crystal; symmetry; system; functional; remark; result; observed
Cu2SSe3SiSr; P1, no. 1; -; DD-r²SCANH; -; calculated VBM–CBM gap 2.45 eV; -
AlN2Y; P3m1, no. 156; uniaxial strain ε = +1.5% along [1-100]; hybrid DFT (HSE06); -; calculated VBM–CBM gap 2.87 eV; -
As4Sn3; I-43d, no. 220; -; DFT (r2SCAN); -; cell volume per atom 27.8 Å³ per atom; -
Cd4SSeTe3Zn; Cm, no. 8; -; hybrid DFT (HSE06); -; CBM effective mass 0.11 m_e; -
IrSi3Ti2; P4/mmm, no. 123; -; hybrid DFT (HSE06); doubtful: it includes the strain energy of another functional's geometry; E_f -0.55 eV/atom; -
LaYNiCu; Amm2; -; hybrid DFT (HSE06); -; calculated VBM–CBM gap 0.00 eV; -
AgMg4Rh; P4/mmm, no. 123; at 3 GPa; LAK; -; cell volume per atom 17.7 Å³ per atom; -
BaCa2O4Sr; P4/mmm, no. 123; -; DFT (PBEsol); doubtful: the cell and its end members may not have kept one structure; BaSr3O4–BaCa3O4 mixing energy (Pm-3m endmembers as reference) 15.24 meV per atom; -
Br2CoF2K2; C2/m, no. 12; (001) in-plane biaxial strain of -1%; DFT (PBEsol); doubtful: the cell isn't fully relaxed; cell volume per atom 21.8 Å³ per atom; -
S2Te2TiW; P-6m2, no. 187; +2% strain along the [11-20] axis, no transverse cell relaxation; rVV10; -; "largest atomic spin magnetic moment 0.197 μ_B; energy relative to the unstrained structure 3.635 meV per atom; uniaxial tensile stress (negative in compression) 2.432 GPa"; -
B4CO4; I-4, no. 82; -; DFT (r2SCAN); -; CBM effective mass 0.54 m_e; -
Pd9Mg2Zn; P-3m1; -; hybrid DFT (HSE06); -; "near-Fermi-level density of states (DOS, window half-width ≈ 0.4 eV) 0.633 states/eV per atom; maximum phonon frequency at Γ (simulation cell) 248.6 cm-1; Pd3Zn–Pd3Mg mixing energy (Pm-3m endmembers as reference) 0.934 meV per atom"; -
ordered SrBr0.75Cl1.25; Pm, no. 6; [100]–[010] shear strain: +1.8%; TM; -; calculated VBM–CBM gap 4.96 eV; -
FeSbV; P63/mmc, no. 194; +3% strain along the [1-100] axis, no transverse cell relaxation; hybrid DFT (HSE06); doubtful; "spin polarization near the Fermi level -3.23 %; largest atomic spin magnetic moment 2.593 μ_B"; -
Be2Zn3S4Se; I-4m2; -; DFT (PBEsol); -; ε(0) 8.5; -
Al4Co6NbTa; I4/mmm, no. 139; (001) in-plane biaxial strain of -1.5%; DFT (PBEsol); without LO-TO splitting; top zone-centre optical mode 422 cm-1; -
Si6Ta2Ti; C222, no. 21; -; DFT (PBEsol); -; electron-phonon resistivity at 300 K 12.7 μΩ·cm; -
Cl5Cs2ISn2; Amm2, no. 38; (001) in-plane biaxial strain of +2%; DFT (PBEsol); without LO-TO splitting; top zone-centre optical mode 245 cm-1; -
Co2Yb; I41/amd, no. 141; -; DFT (PBEsol); -; calculated VBM–CBM gap 0.00 eV; -
MgGa2Se4; P-42m; -; PBEsol+D3(BJ); -; calculated VBM–CBM gap 1.22 eV; MgGa2Se4 (defect chalcopyrite-like, tetragonal, I-4): band gap = 2.96 eV (powder, 300 K, UV-Vis-NIR diffuse reflectance)
ordered AlP0.5Sb0.5; R3m, no. 160; uniaxial strain ε = +2.25% along [0001]; vdW-DF2; -; lowest zone-center optical phonon frequency (negative if imaginary) 47.41 cm-1; -
trigonal AgC2N3; P3121, no. 152; -; DFT (r2SCAN); without LO-TO splitting; top zone-centre optical mode 2391 cm-1; -
InO8ScW2; P-3m1, no. 164; -; DFT-LDA; -; "direction-averaged optical dielectric constant 3.628; direction-averaged n(0) 1.905; birefringence (n_e − n_o) -0.082"; -
S2SnZn; P-3m1, no. 164; -; hybrid DFT (HSE06); -; calculated VBM–CBM gap 0.00 eV; -
As2Ga3In2P3; R3m, no. 160; -; AM05; -; E_f -0.27 eV/atom; -
MgZn2C3N6; C2/m; -; DFT (PBEsol); -; "longitudinal wave speed c_L in a polycrystal 6.576 km/s; transverse sound velocity v_t of the polycrystalline aggregate 2.885 km/s; Debye temperature from elastic constants 441.5 K"; -
Pb5Se4Te; R-3m; -; DFT-LDA; -; calculated lowest direct bandgap 0.454 eV; -
Co4NbSi4Ta3; P-43m, no. 215; -; DFT-LDA; -; E_f -0.73 eV/atom; -
BaO6Rh2; P-31m, no. 162; -; DFT (PBEsol); -; bulk elastic modulus 93 GPa; -
Fr3ScF6; I4/m; -; DFT (r2SCAN); -; calculated lowest direct bandgap 6.740 eV; -
Al3As2In3Sb4; P3m1, no. 156; -; r²SCANh+SOC; -; calculated VBM–CBM gap 0.18 eV; -
Nb2MnVPt4; Cmmm; -; SevenNet-l3i5 (machine-learned potential); -; cell volume per atom 15.5 Å³ per atom; -